Simulation summary

We ran MACE-MPA-0 (machine-learned potential) on CoCaF5 (C2/m) (-1% biaxial strain in the (001) plane) and found that its atomic volume is 15.3 Å3/atom. We ran MACE-MPA-0 (machine-learned potential) on Cr2VTiN4 (P2/m) and found that its atomic volume is 8.7 Å3/atom. We ran hybrid DFT (HSE06) on InAlZr4 (Cm) (remark: doubtful: it includes the strain energy of another functional's geometry) and found that its ΔE vs. P-6m2 order is -4.900 meV/atom. We ran DFT (PBEsol) on Zn3HgBeS5 (Imm2) and found that its atomic volume is 19.3 Å3/atom. We ran r2SCAN-L on Rh2ScYbTe2 (P-4m2) (+0.5% biaxial strain in the (001) plane) and found that its atomic volume is 22.0 Å3/atom. When Al2Co5Ti3 (P4/mmm) is calculated with SevenNet-0 (machine-learned potential), the E_form is -0.56 eV atom⁻¹. When NiPtAg4Cu10 (Pm) (+3% uniaxial strain along [001], other dimensions held) is calculated with SevenNet-l3i5 (machine-learned potential), the energy difference ΔE with respect to the unstrained lattice is 7.265 meV/atom and the uniaxial normal stress (compression negative) is 5.399 GPa. We ran DFT (r2SCAN) on Al4Ru5Nb (P4/mmm) (at 5 GPa) and found that its cell parameter a is 3.023 Å, its length of lattice vector c is 14.84 Å, its calculated density is 8.647 g/cm3, its mean NN distance is 2.587 Å and its mean distance between the niobium site and the 8 closest atoms is 2.640 Å. Measurements on unstrained TaSi2 (P6422) find a volume of 14.47 Å³/atom (diffraction). We ran DFT (r2SCAN) on TaSi2 (C2/m) (-2% uniaxial strain along [001]) and found that its atomic volume is 16.1 Å3/atom. When Ni9Pt2Co (P-3m1) (-1% biaxial strain in the (0001) plane) is calculated with PET-OMat-S (machine-learned potential), the atomic volume is 11.5 Å3/atom. We ran PET-OMat-S (machine-learned potential) on Fe2Co5Ni5 (C2/m) (+0.5% biaxial strain in the (010) plane) and found that its energy difference ΔE with respect to the unstrained lattice is 0.405 meV/atom and its half-trace of the in-plane stress tensor (compression negative) is 1.130 GPa. We ran hybrid DFT (HSE06) on chalcopyrite-type CuPN2 and found that its E_onset (α = 10 μm⁻¹) is 4.825 eV, its reflectance R at λ = 589 nm is 14.71 %, its index of refraction n for 589 nm light is 2.245, its optical extinction coefficient at a wavelength of 589 nm is 0.000, its index of refraction n for 193 nm light is 2.575 and its optical extinction coefficient at a wavelength of 193 nm is 0.762. We ran MACE-MPA-0 (machine-learned potential) on ZnCo3Fe2 (P-3m1) (remark: without LO-TO splitting) and found that its maximum zone-center phonon frequency (no LO-TO splitting) is 254 cm^-1. When ScAgF4 (P4/mmm) is calculated with DFT (r2SCAN), the electron effective mass is 0.63 m0. We ran DFT (PBEsol) on AlLu3O6 (Cmc21) (+3.6% biaxial strain in the (100) plane, other dimensions held) and found that its electron effective mass is 0.35 m0. We ran DFT (PBEsol) on ZnCo2Zr (Fm-3m) and found that its bulk modulus B is 180 GPa.